Computed values

compound, symmetry, case, theory, result, experiment
orthorhombic zirconium ruthenium oxide ZrRuO4, Cmmm, -, HSE06+D3(BJ)-ATM, calculated largest energy gap near the Fermi level 1.853 eV; calculated occupied-unoccupied gap 1.853 eV; max. atomic spin moment m_s 1.227 Bohr magnetons, -
corundum-type gallium sesquioxide, -, "neutral gallium vacancy (V(Ga)), 40-atom cell", PBEsol, calculated largest energy gap near the Fermi level 2.551 eV; calculated occupied-unoccupied gap 0.000 eV, "undoped Ga2O3 (α, corundum, R-3c): band gap = 5.1 eV"
zinc-blende aluminium arsenide, -, "silicon substitutional on arsenic (Si(As)), 1 in 27", PBE, calculated largest energy gap near the Fermi level 1.353 eV; calculated occupied-unoccupied gap 0.000 eV, "undoped AlAs (F-43m): band gap = 2.17 eV (300 K, indirect)"
monoclinic gallium aluminum phosphide GaAl5P6, Pm, "neutral phosphorus vacancy (V(P)) (site 6 of 6), 24-atom cell", PBEsol, calculated largest energy gap near the Fermi level 0.516 eV; calculated occupied-unoccupied gap 0.000 eV, -
YScInN3, Cm, "S substituting for N (site 2 of 6), 1 in 12", r2SCAN, calculated largest energy gap near the Fermi level 1.392 eV; calculated occupied-unoccupied gap 0.000 eV, -
rhombohedral scandium indium aluminum nitride Sc2InAl2N5, R3m, "neutral antisite scandium on the aluminum sublattice (Sc(Al)) (site 2 of 2), 40-atom cell", r2SCAN, calculated largest energy gap near the Fermi level 1.634 eV; calculated occupied-unoccupied gap 1.634 eV, -
tetragonal indium gallium nitride InGaN2, I-42d, -, r2SCAN, calculated largest energy gap near the Fermi level 0.755 eV; calculated occupied-unoccupied gap 0.755 eV, "In0.5Ga0.5N (alloy, wurtzite, P63mc): band gap = 1.75 eV (film, 295 K, optical absorption)"
trigonal indium gallium aluminum nitride In2Ga3AlN6, P3m1, "phosphorus substitutional on nitrogen (P(N)) (site 6 of 6), 1 in 24", HSE06@PBE, calculated largest energy gap near the Fermi level 1.478 eV; calculated occupied-unoccupied gap 1.478 eV, -